crystal & symmetry & case & method & remark & result & expt. \\
\hline
LiK$_2$BiI$_6$ & R3, No. 146 & - & LDA (VWN) & - & theoretical E$_g$ 2.37 eV & - \\
L12 CrPd$_3$ & Pm-3m, No. 221 & - & r²SCAN+rVV10 & not the ground state & DOS within ~0.2 eV of E$_F$ 1.341 states/eV per atom; mean Fermi speed 2.770 10⁵ m/s; spin polarisation near the Fermi level 50.40 %; maximum site-projected spin moment 3.401 μB & - \\
AgRhS2 & R-3m & - & PET-OMat-S (machine-learned potential) & - & elastic stiffness constant C$_{44}$ 9.10 GPa; polycrystalline Poisson's ratio ν (Hill average) 0.376 & - \\
Cs$_2$HfCl$_4$Br$_2$ & C2/m, No. 12 & (100)-plane biaxial strain: +3% & optB88-vdW & - & strain energy E$_s$ 5.236 meV/atom; average in-plane normal stress (+ tensile, − compressive) 0.800 GPa & - \\
barium metatantalate & Pbam, No. 55 & - & HISS & - & theoretical E$_g$ 5.22 eV & BaTa2O6 (orthorhombic): band gap 4.1 eV \\
α-titanium & P6$_3$/mmc, No. 194 & - & PET-OMat-S (machine-learned potential) & - & min. optical phonon freq. at Γ (imag. as negative) 154.3 1/cm & - \\
MnZrF6 & R-3 & on the lattice of MnVF6 & DFT-PBEsol & without LO-TO splitting & maximum zone-center phonon frequency (no LO-TO splitting) 607 1/cm & - \\
Ga$_5$AlNP$_5$ & Cm, No. 8 & - & DFT-PBEsol & - & incompressibility 91 GPa & - \\
ScInAl$_2$O$_6$ & P-3m1, No. 164 & at a pressure of 4 GPa & DFT-HSE06 & - & volumetric strain -1.806 % & - \\
niobium monoxide & P4/nmm, No. 129 & - & DFT-HSE06 & - & V/N 11.5 Å^3/atom & NbO (Pm-3m): volume 12.44 Å³/atom (diffraction) \\
L12 NbZn$_3$ & - & - & DFT-HSE06 & - & formation energy per atom -0.17 eV per atom & - \\
Ni$_5$SiAs & P4/mmm, No. 123 & uniaxial [001] strain of +0.5% & HSE03 & - & theoretical E$_g$ 0.00 eV & - \\